Compound  Space group  System  Theory  Remark  Atomic volume [Å³/atom]  experiment
24R-SiC  R3m  -  PET-MAD-S 1.6+D3(BJ) (machine-learned potential)  -  10.2  volume 10.37 Å³/atom (24-layer polytype, diffraction)
Ba3ZnTa2O9  P-3m1  -  DFT-PBEsol  -  13.6  -
Au₄SSe  Amm2  -  DFT-PBE  -  25.6  -
Bi2Se3  Pnma  -  GFN1-xTB (tight binding)  -  25.1  volume 28.11 Å³/atom (diffraction)
B2 AlNi  Pm-3m  -  DFT-PBEsol  -  11.7  volume 11.96 Å³/atom (diffraction)
GaInY₂O₆  P6̄m2  -1% biaxial strain in the (10-10) plane  SevenNet-0 (machine-learned potential)  -  13.6  -
Sn₆CuAg₅  P3̄m1  -1.5% biaxial strain in the (0001) plane  vdW-DF-cx  -  22.1  -
NiCoSi₂  Pmm2  -  PET-OMat-S (machine-learned potential)  -  11.4  -
SnGeS₂  Pmc2₁  -  rev-vdW-DF2  -  22.7  -
GaN  -  +1% uniaxial strain along [0001]  Stillinger-Weber (force field)  -  11.5  unstrained GaN (P63mc): volume 11.52 Å³/atom (diffraction)
RbK2Mn2F7  I4/mmm  +0.5% biaxial strain in the (001) plane  DFT-r2SCAN  not the ground state  16.0  -
hexagonal-diamond Ge  P6₃/mmc  -  DFT-r2SCAN  -  22.9  Ge (Fd-3m): volume 22.64 Å³/atom (298 K, diffraction)